Calculations on a (110)-oriented slab of TiRh2Al3 (ca. 8 Å thick, in the ordered crystal's own setting, outermost Al sites occupied by Ru) with PBEsol yield a mean distance to the closest neighbouring atom of 2.451 angstrom, a thickness between the outermost atoms of 6.684 angstrom and a distance from a substituted site to the nearest host atom in the film of 2.324 angstrom.
Calculations on a C_{N} center (site 2 of 4) in Ga2Al5N7 (Imm2, No. 44) (7.14% C-doped) with HSE06 yield a calculated widest band gap in the vicinity of the Fermi level of 1.984 eV, a calculated gap between the highest occupied and lowest unoccupied levels of 1.263 eV, a net μ_spin per cell of 1 μB and a maximum atom-resolved spin moment of 0.478 μB.
With EV93, we obtain for the (010) face of MgTi4N5 (Immm, No. 71) (film thickness 6.3 Å) a vacuum work function of 2.25 eV.
With r²SCAN+D3(BJ), we obtain for paraelectric SbSI (Pnma) an a of 8.657 angstrom, a b-axis length of 4.084 angstrom and a c lattice constant of 10.25 angstrom. Measurements on it find a = 8.533, b = 4.104, c = 10.142 Å (powder, 300 K, synchrotron XRD, on the paper's own axes).
Calculations on a neutral V_{Si} center (site 7 of 11) in SnSi11 (Pm, No. 6) (simulation box of 24 atoms) with HSE06 yield a calculated gap between the highest occupied and lowest unoccupied levels of 0.000 eV.
Calculations on B2Al3N5 (Imm2, No. 44) with PBEsol (remark: doubtful) yield a m_e* of 0.40 m₀.
Calculations on an Au_{Al} center in D03 Cu3Al (1-in-8 replacement) with vdW-DF2 yield an electronic DOS in a window of about ±0.4 eV centered on the Fermi energy of 0.264 states/eV per atom.
With HSE12s, we obtain for the (100) face of Rb5Cl4I (C2/m, No. 12) (film thickness 20.5 Å) a calculated energy band gap of 4.00 eV.
With HSE06, we obtain for a neutral C_{i} center in Ti4CrCN4 (R3m, No. 160) (simulation box of 40 atoms) (remark: doubtful) a net μ_spin per cell of 9.273 μB.
Calculations on the (100) face of WPt2Ni2 (C2/m, No. 12) (film thickness 9.0 Å) with r²SCAN+rVV10 yield a vacuum work function of 5.09 eV.
Calculations on a Pt_{Rh} center in La5Rh2In (Fmmm, No. 69) (1-in-8 replacement) with r2SCAN yield an electronic DOS in a window of about ±0.4 eV centered on the Fermi energy of 0.995 states/eV per atom.
Calculations on the (110) surface of Ir3Pt (P4/mmm) (9.6 Å film) with r²SCAN+SOC yield an electronic DOS in a window of about ±0.2 eV centered on the Fermi energy of 1.154 states/eV per atom.
Calculations on a neutral V_{Si} center (next to 3 Ge and 1 Si) in Ge3Si5 (I-42m, No. 121) (supercell of 64 atoms, under germanium-rich conditions) with LDA (remark: doubtful: it includes the strain energy of another functional's geometry) yield a defect formation enthalpy ΔH_f of 3.33 eV.
With r2SCAN, we obtain for Mg3ZnO4 (C2/m) a calculated widest band gap in the vicinity of the Fermi level of 3.076 eV and a calculated gap between the highest occupied and lowest unoccupied levels of 3.076 eV.
Calculations on Cu2RuPtZn (C2, No. 5) with PBEsol yield a bulk modulus of 206 GPa.
With r2SCAN, we obtain for the (100) face of CdGe2O5 (P-1, No. 2) (film thickness 9.7 Å) a γ_surf of 1.24 J m-2.
Calculations on KNaZn2BiSb (Cm, No. 8) with r2SCAN yield an a of 7.903 angstrom, a b-axis length of 4.566 angstrom, a c lattice constant of 9.711 angstrom, a calculated density of 4.963 g/cm³, a mean distance to the closest neighbouring atom of 2.926 angstrom and a mean separation ⟨d⟩ between zinc and its 7 closest neighbors of 3.108 angstrom.
Calculations on V2Mn3CoSi2 (R3m) with PBEsol yield an average volume per atom of 10.9 Å³/atom.
Calculations on Ti5Co4Al (P4/mmm, No. 123) with EAM (force field) (remark: doubtful: it relaxed to a cell whose proportions differ from the given one's by over 8%) yield a bulk modulus of 119 GPa.
With PBEsol, we obtain for Sc3Ir2Ga4 (C2/m) a Debye temperature from elastic constants of 332.1 K.
With r²SCAN+rVV10+SOC, we obtain for the (10-11) face of HfV6Sn6 (P6/mmm, No. 191) (film thickness 8.3 Å) an electronic DOS in a window of about ±0.2 eV centered on the Fermi energy of 0.630 states/eV per atom.
Calculations on Ti3V2N4 (C2/m, No. 12) with PBEsol+DMFT yield a largest long-lived d-shell local moment in the paramagnetic state of 0.157 μB, an instantaneous d-shell moment (maximum over sites) of 1.805 μB and a quasiparticle mass enhancement of 1.239.
Calculations on Ti substituting for V (site 1 of 2) in Ta3NbV2C6 (P4mm) (1 in 8) with r2SCAN yield an a of 3.111 angstrom, a c lattice constant of 13.11 angstrom, a mean distance between the dopant and its 6 nearest neighbours of 2.184 angstrom and a relative variation of the volume per atom of 0.449 %.
With PBEsol, we obtain for the (001) surface of Na2ThAg2Se4 (C2/m) (20.8 Å film) a γ_surf of 0.19 J m-2.
With GW (G₀W₀@r²SCAN), we obtain for a neutral Mo_{V} center in VMoF6 (R-3, No. 148) (simulation box of 32 atoms) a calculated widest band gap in the vicinity of the Fermi level of 2.103 eV and a calculated gap between the highest occupied and lowest unoccupied levels of 2.103 eV.
Calculations on the (11-20) surface of LuTeH (P-6m2) (5.8 Å film) with r2SCAN yield a calculated energy band gap of 1.31 eV.
With MACE-MPA-0 (machine-learned potential), we obtain for a neutral P vacancy in MnPdP (P4/nmm) (24-atom cell, from the pure elements) a defect formation enthalpy ΔH_f of 2.64 eV.
Calculations on Ca4Au3Sb (I4/mmm, No. 139) with r²SCAN+D3(BJ)-ATM+SOC yield an electronic DOS in a window of about ±0.4 eV centered on the Fermi energy of 0.402 states/eV per atom.
Calculations on the (110) face of Cr2CoGe (F-43m, No. 216) (film thickness 8.1 Å) with PBEsol (remark: doubtful) yield a vacuum work function of 4.70 eV.
With PBEsol+DMFT, we obtain for FePt3 (I4/mmm, No. 139) a largest long-lived d-shell local moment in the paramagnetic state of 2.822 μB and an instantaneous d-shell moment (maximum over sites) of 2.986 μB.
Calculations on a neutral V_{Zn} center in TiNiZnIn (F-43m, No. 216) (32-atom supercell, elemental reference states) with r2SCAN yield a defect formation enthalpy ΔH_f of -0.34 eV.
With r2SCAN, we obtain for a Sb_{Sn} center in Ti2Sn (P63/mmc, No. 194) (12.5% Sb-doped) an a of 4.732 angstrom, a c lattice constant of 5.610 angstrom, a mean distance between the dopant and its 11 nearest neighbours of 2.924 angstrom and a relative variation of the volume per atom of -0.099 %.